DFT results

Crystal, Space group, Functional, Remark, Calculated VBM–CBM gap [eV], measured
Hf3CeO8, "P1, triclinic", DD-r²SCANH with spin-orbit coupling, -, 3.92, -
TiHfO4, "P2_12_12, orthorhombic", DD-RSH-CAM with spin-orbit coupling, -, 5.39, "TiHfO4 (orthorhombic, Pbcn): optical gap 3.42 eV (film, as deposited, indirect allowed transition, XPS Hf:Ti 0.48:0.52, optical absorption)"
Cu2BeSiTe4, I-4, HSE06 hybrid DFT, -, 1.34, -
Sc2Te3, C2/m, r²SCAN+rVV10, without spin-orbit coupling, 0.20, -
V2Ni2O7, "P2_1/c, monoclinic", HSE06 hybrid DFT, -, 3.72, -
VSr2O4, "Fd-3m, cubic", HSE06 hybrid DFT, -, 1.97, "VSr2O4 (I4/mmm): band gap 0.2 eV (film, optical conductivity)"
BiSiTe3, P-31m, HSE06 hybrid DFT, -, 1.18, BiSiTe3 (R-3): band gap 0.25 eV (infrared absorption edge)
NaAsF6, "R-3, rhombohedral", r²SCAN+rVV10, -, 6.65, -
RuY3O6, "R-3, rhombohedral", HSE06 hybrid DFT, -, 2.17, -
Ca2GeO4, Pnma, HSE06 hybrid DFT, -, 5.46, -
Sb2TeS2, "C2/m, monoclinic", HSE06 hybrid DFT, -, 1.46, -
CdHg3Se4, "Pmn2_1, orthorhombic", r²SCAN+rVV10, -, 0.00, -
tetragonal scheelite VBiO4, "I4_1/a, tetragonal", HSE06 hybrid DFT, -, 3.24, -
In2GeS4, C2/m, r2SCAN meta-GGA, -, 0.77, -
CdK2GeTe4, "I-42m, tetragonal", HSE06 hybrid DFT, -, 1.13, -
TaCs2Cl4F2, "C2/m, monoclinic", HSE06 hybrid DFT, -, 2.49, -
delafossite GaCuO2, "R-3m, rhombohedral", HSE06 hybrid DFT, -, 2.42, "band gap 2.55 eV (powder, optical absorption)"
Sn2P2S6, "R-3, rhombohedral", r²SCAN+rVV10, -, 1.66, -
La2O2Te, "I4/mmm, tetragonal", HSE06 hybrid DFT, -, 2.82, -
SrLiSb, "Pnma, orthorhombic", DD-RSH-CAM with spin-orbit coupling, -, 1.13, -
La3Sb2O, "Pnma, orthorhombic", r²SCAN+rVV10, -, 0.00, -
NbSbO4, "Pbcn, orthorhombic", HSE06 hybrid DFT, -, 2.76, NbSbO4 (Pna21): band gap 3.12 eV (powder)
BeCdGe2P4, I-4, DD-r²SCANH with spin-orbit coupling, -, 1.69, -
SrMg3SiN4, I41/a, r²SCANh, -, 3.87, band gap 3.9 eV (approximate)